First-principles data

HSE06@PBE run on alpha-Si3N4 (space group P31c), -1% biaxial strain in the (0001) plane finished: computed bandgap energy = 6.29 eV; vs experiment: unstrained Si3N4 (P31c): optical gap 5.6 eV (powder, diffuse reflectance edge)
WC run on rutile (TiO2), under biaxial strain of -0.5% in the (001) plane finished: computed bandgap energy = 1.84 eV; vs experiment: unstrained TiO2 (rutile, P42/mnm): band gap 3.05 eV (crystalline)
HSE06@PBE run on rhombohedral PbSiF6 (space group R-3) finished: computed bandgap energy = 7.25 eV
WC run on ReSSe, sheet, on the lattice of WSSe finished: computed bandgap energy = 0.00 eV
RPBE run on α-GaPO4 (space group P3121), +2% biaxial strain in the (0001) plane finished: computed bandgap energy = 4.50 eV; vs experiment: unstrained GaPO4 (P3121): band gap 7.1 eV
DFT (PBE) run on GaN, freestanding sheet finished: computed bandgap energy = 2.16 eV
DFT (PBEsol) run on monoclinic TiGe2O6 (space group C2) finished: computed bandgap energy = 4.12 eV
HSE06@PBE run on MoSeTe (space group R3m), +1.2% biaxial strain in the (0001) plane finished: computed bandgap energy = 0.89 eV